Calculated properties

palladium monotelluride (PdTe) in P6_3mc by optB88-vdW => DOS within ~0.2 eV of EF 0.950 states/eV per atom, relative energy vs. the P63/mmc polymorph 242.3 meV/atom
selenium (Se) in Cmme, at 6 gigapascals by r2SCAN+rVV10 => DOS within ~0.4 eV of EF 0.516 states/eV per atom
Cu2AuInTiSe4 in P-42m by AK13 (remark: doubtful) => effective mass of electrons 1.82 mₑ
Mo3S2Te4 in P3m1, at 1.5 gigapascals by r2SCAN+D3(BJ) => V/N 22.5 A^3/atom
TaV2Ni6Hg3 in Cmmm by PBEsol => V/N 13.8 A^3/atom
Na2YAsO4 in P2/m by PBEsol => crystallographic density Dx 4.416 g/cc, average nearest-neighbor distance ⟨dNN⟩ 2.270 Å, cell parameter a 5.681 Å, lattice parameter b 3.306 Å, unit-cell edge length c 5.796 Å, cell angle beta (conventional cell) 109.0 deg
LaMnTiSn2 in I-4m2 by PBEsol (remark: doubtful) => E_form -0.35 eV atom⁻¹
Mg2SiS4 in P-3m1 by PBEsol => V/N 19.7 A^3/atom
BaAgN in C2/c, under uniaxial strain of +2.4% in the [010] direction by r2SCAN => longest Ba–neighbour distance in the first coordination sphere 2.963 Å, average strain perpendicular to the loading direction -0.806 %
InAlP2 in P3m1 by HSE06@PBE => calculated minimum vertical band gap 2.155 eV [measured: In0.5Al0.5P (zincblende random alloy, F-43m): smallest direct gap = 2.6 eV (film, low-temperature optical absorption)]
TiVCSi in P-3m1, under uniaxial strain of -1.6% in the [0001] direction by HSE06 => calculated energy band gap 0.00 eV
V3Ru2 in P4/mmm, (110) in-plane biaxial strain of -2% by PBEsol => V/N 12.8 A^3/atom
FeGaAl in P4_2/mmc by SevenNet-l3i5 (machine-learned potential) (remark: not the ground state) => lowest optical phonon frequency at Γ (imaginary shown as negative) 88.11 cm⁻¹
Al6C3N2 in R-3m, at 12 gigapascals by SCAN+rVV10 => V/N 10.5 A^3/atom [measured: Al6C3N2 (R-3m) at ambient pressure: volume = 11.08 Å³/atom (diffraction)]
HfMnAu6 in C2/m by r2SCAN+rVV10 => DOS within ~0.2 eV of EF 0.339 states/eV per atom, spin polarisation near the Fermi level -8.57 %, largest atomic spin magnetic moment 4.448 μB
Pt4NiCd in P4/mmm by PBEsol (remark: doubtful) => net magnetization 0.25 Bohr magnetons per atom
SiSn in P-3m1 by PBEsol => V/N 26.9 A^3/atom
AgCuBi in I4/mmm, uniaxial [100] strain of +2.4%, laterally clamped by PBEsol => DOS within ~0.2 eV of EF 0.444 states/eV per atom, E_strain 3.536 meV/atom, axial stress under uniaxial loading (tensile positive) 2.591 GPa
In3Al4P4As3 in R3m, at 6 gigapascals by PET-MAD-S 1.6 (machine-learned potential) => V/N 22.0 A^3/atom
CoAuIn in Imma by PET-OMat-S (machine-learned potential) => E_form 0.01 eV atom⁻¹
PbCdSTe in R3m, -1.5% biaxial strain in the (0001) plane by PBEsol => E_strain 3.325 meV/atom, average in-plane stress (tensile positive) -1.341 GPa
ScBiS3 in R3c by vdW-DF2 => effective mass of electrons 0.83 mₑ
Cs3RbK2Bi2 in P3m1 by r2SCAN => V/N 52.6 A^3/atom
C14H10N4S4 in C2/m, uniaxial [001] strain of -3.6%, laterally clamped by rVV10 => DOS within ~0.4 eV of EF 0.176 states/eV per atom, E_strain 3.656 meV/atom, axial stress under uniaxial loading (tensile positive) -3.340 GPa
O3-lithium chromium oxide, under uniaxial strain of -0.8% in the [0001] direction by PBEsol (remark: not the ground state) => average strain perpendicular to the loading direction 0.111 %
BaPb2Te3 in P-3m1, under biaxial strain of +1% in the (0001) plane, other dimensions fixed by LDA => directional harmonic mean hole mass ⟨1/mh*⟩⁻¹ 0.327 mₑ, median ħω of optical transitions 2.683 eV
Ba2SrAu3In9 in Fmm2 by r2SCAN => V/N 27.4 A^3/atom
In4GaN5 in I-4, under biaxial strain of +2.4% in the (001) plane, other dimensions fixed by HSE06 => calculated minimum vertical band gap 0.633 eV, E_strain 16.45 meV/atom, average in-plane stress (tensile positive) 7.341 GPa [measured: Ga0.2In0.8N (alloy, P63mc): band gap = 0.98 eV (film, 10 K, photoluminescence)]
In3AlNP3 in P3m1 by MS-B86bl => calculated energy band gap 0.00 eV
Zn5SnS5Se in Pm by r2SCAN => effective mass of electrons 0.37 mₑ
Pt2AuCu2Pd3 in C2/m, +1.2% uniaxial strain along [010] by r2SCAN => cell parameter a 7.714 Å, lattice parameter b 7.892 Å, unit-cell edge length c 5.418 Å, crystallographic density Dx 14.61 g/cc, average nearest-neighbor distance ⟨dNN⟩ 2.709 Å, shortest Pd–neighbor distance in the first coordination shell 2.709 Å
LaYAl2O6 in Imm2, +0.8% uniaxial strain along [100] by r2SCAN => longest Al–neighbour distance in the first coordination sphere 1.919 Å, average strain perpendicular to the loading direction -0.167 %